Calculated properties

According to DFT-PBE, CdZnSSe (#156) (-1.2% biaxial strain in the (0001) plane) has a ΔE vs. the undeformed cell of 2.576 meV per atom and a mean biaxial stress (tension positive) of -1.248 GPa.
At the EAM (force field) level, Cu5Pt3Ni2 (#10) (remark: doubtful: it relaxed to a cell whose proportions differ from the given one's by over 8%) shows a bulk elastic modulus of 172 GPa.
According to DFT-PBEsol, Sn2GeSi2 (#160) (+2% biaxial strain in the (0001) plane) has a mean atomic volume of 27 A^3/atom.
At the PET-OMAD-S (machine-learned potential) level, InSc2AlO6 (#146) (+1.5% biaxial strain in the (0001) plane) shows a mean atomic volume of 11 A^3/atom.
According to DFT-r2SCAN, tetragonal silver monoiodide (#129) has a calculated electronic band gap of 1.6 eV. Experiment gives AgI (phase not stated) a band gap of 2.8 eV (direct).
According to DFT-r2SCAN, KV3F10 (#186) has a largest local spin magnetic moment μ_spin of 1.860 μB.
According to GFN1-xTB (tight binding), zinc-blende indium monophosphide (#216) (+1% biaxial strain in the (001) plane) has a softest optical mode frequency at q = 0 (negative if unstable) of 327.5 cm-1.
At the SevenNet-l3i5 (machine-learned potential) level, La2ScAlO6 (#148) shows a bulk elastic modulus of 167 GPa.
At the DFT-PBE level, Cu4Br3Cl (#221) shows a longitudinal acoustic velocity (polycrystalline average) of 3.394 km/s, an isotropic aggregate V_S of 1.319 km/s, an elastic-constant Debye temperature T_D of 166.2 K and a harmonic mean of the directional hole effective masses of 0.697 m0.
According to DFT-PBE, HgZn3Te4 (#156) has a harmonic mean of the directional hole effective masses of 0.195 m0.
According to DFT-r2SCAN, SnC7 (#215) has a Hill shear modulus of 205.7 GPa, a Young's modulus (Voigt–Reuss–Hill average) of 495.2 GPa, a c11 of 530.9 GPa, a c12 of 152.4 GPa and a c44 of 217.4 GPa.
According to DFT-PBEsol, NaMgBO3 (#15) has a mean atomic volume of 10 A^3/atom. Experimentally, it has a volume of 10.02 Å³/atom (295 K, diffraction).
According to DFT-PBE, Na3F2Cl (C2/c) (remark: doubtful) has a harmonic mean of the directional hole effective masses of 2.666 m0.
At the PET-OMat-S (machine-learned potential) level, TaNb2P3 (#8) (Cm order with 42% unlike pairs) shows a ΔE_f of -1.0 eV/atom.
At the DFT-r2SCAN level, cesium strontium chloride (#8) (+1.5% uniaxial strain along [100], other dimensions held) shows a calculated electronic band gap of 5.7 eV.
At the DFT-PBEsol level, Au6SnGe (#25) (-2.4% biaxial strain in the (001) plane, other dimensions held) shows a nearest-neighbor distance averaged over all atoms of 2.846 Å, a shortest Sn–neighbor distance in the first coordination shell of 2.881 Å and a maximum first-shell Sn–neighbour separation r_max of 2.902 Å.